With DFT-PBEsol, we obtain for zinc on the copper site (ZnCu) in Ba2CuO2Cl (R-3m, No. 166) (1 in 4) a lattice parameter a of 4.242 Å, a c-axis lattice parameter of 28.17 Å, an average nearest-neighbor distance at the 2-coordinate dopant site of 1.817 Å and a lattice volume change on a per-atom basis of 0.671 %.
With MACE-MPA-0 (machine-learned potential), we obtain for a neutral silicon-on-carbon antisite (SiC) (next to 3 Ge and 1 Si) in Si2CGe (R3m, No. 160) (32-atom cell, from the pure elements) (remark: doubtful: it includes the strain energy of another functional's geometry) an energy of formation of -0.13 eV.
Calculations on the (001) surface of AgReO4 (I41/a) (14.5 Å film) with BLYP (remark: doubtful: it includes the strain energy of another functional's geometry) yield a surface energy γ of 0.07 J/m².
With DFT-HSE06, we obtain for a neutral native boron interstitial (B_{i}) in w-BN (P6_3mc, No. 186) (36-atom cell) a calculated maximum bandgap in the neighbourhood of the Fermi energy of 2.777 eV and a calculated E_LUMO − E_HOMO of 0.000 eV. When undoped BN (phase not stated) is measured, the band gap is 6.4 eV (300 K, indirect).
With DFT-PBE, we obtain for a film with its surfaces parallel to the (11-20) planes of ordered In0.5Al0.5P (about 8 Å thick ({110} on the underlying cubic axes)) a calculated energy gap of 1.52 eV.
Calculations on Nb2SC (Imm2, No. 44) with PET-MAD-S 1.6 (machine-learned potential) yield a cell volume per atom of 13.5 Å^3/atom.
Calculations on a 2D sheet of InGaSeTe (P3m1, No. 156) (3 layers) with HSE06@PBE yield a calculated energy gap of 0.89 eV.
Calculations on the neutral iodine vacancy (VI) (next to 1 Hf) in Cs4HfZrI12 (R-3m, No. 166) (36-atom cell) with DFT-PBEsol (remark: doubtful) yield a total spin magnetic moment of the cell of 1 μ_B.
Calculations on the wurtzite InP(10-10) surface (P6_3mc, No. 186) (10.8 Å film) with DFT-HSE06 yield an E_vac − E_CBM of 3.73 eV. As measured, InP (zincblende, F-43m) has an electron affinity of 4.5 eV (298 K).
Calculations on a (11-20) film of AlBN2 (about 9 Å thick ({110} on the underlying cubic axes), with Sb for the outermost N) with DFT-PBE yield an ionization energy of 4.71 eV.
With DFT (LDA), we obtain for the neutral tantalum vacancy (VTa) in TaWC2 (Pmm2, No. 25) (32-atom cell, from the pure elements) (remark: doubtful: it includes the strain energy of another functional's geometry) an energy of formation of 5.84 eV.
Calculations on the GeSi2N4(010) surface (P2_1/m, No. 11) (5.9 Å film) with DFT-PBEsol yield an E_vac − E_CBM of 4.64 eV.
With PET-OMat-S (machine-learned potential), we obtain for Hf4Zr2CN5 (Cm, No. 8) an E_form of -1.70 eV atom⁻¹.
With DFT-PBE, we obtain for TaVNb2O10 (P1, No. 1) an E_form of -2.59 eV atom⁻¹.
Calculations on a 2D sheet of PbSnI4 (P2/m, No. 10) (1 layer) with PBE+D3(BJ) yield an E_vac − E_CBM of 3.75 eV.
Calculations on the neutral germanium vacancy (VGe) (next to 3 Ge and 1 Si) in SnGeSi (P3m1, No. 156) (36-atom cell, from the pure elements) with PBE+D3(BJ) (remark: doubtful: it includes the strain energy of another functional's geometry) yield an energy of formation of 2.37 eV.
Calculations on the CsCd4P3(11-20) surface (R-3m, No. 166) (8.7 Å film) with PET-OMAD-S (machine-learned potential) yield a surface energy γ of 0.44 J/m².
With WC, we obtain for 3C-AlN a cell volume per atom of 10.5 Å^3/atom. As measured, AlN (P63mc) has a volume of 10.43 Å³/atom (diffraction).
Calculations on a sheet of SnHgS2 (R3m) (3 layers) with rSCAN (remark: doubtful) yield a work function of 6.70 eV.
With DFT-HSE06, we obtain for the B4 MgO(10-10) surface (11.4 Å film) a calculated energy gap of 4.36 eV. Measurements on bulk MgO (rock salt, Fm-3m) find a band gap of 7.83 eV.
Calculations on a neutral Te vacancy in 2H-MoTe2 (P63/mmc) (24-atom cell) with HSE06@PBE yield a calculated maximum bandgap in the neighbourhood of the Fermi energy of 0.560 eV and a calculated E_LUMO − E_HOMO of 0.560 eV. Experimentally, undoped MoTe2 (P63/mmc) has a band gap of 0.94 eV (room-temperature photoluminescence).
With DFT (LDA), we obtain for the wurtzite GaP(10-10) surface (P6_3mc, No. 186) (6.6 Å film) a mean NN distance of 2.278 Å, a separation of the film's two opposite outermost atomic planes of 4.827 Å and a shortest nearest-neighbor distance of 2.241 Å.
Calculations on the In3Ga2PAs4(100) surface (Imm2, No. 44) (8.4 Å film) with DFT-PBE yield a mean NN distance of 2.537 Å, a separation of the film's two opposite outermost atomic planes of 7.220 Å and a shortest nearest-neighbor distance of 2.360 Å.
Calculations on Ga3PAs2 (P6_3mc, No. 186) with DFT-PBEsol yield a cell volume per atom of 21.8 Å^3/atom.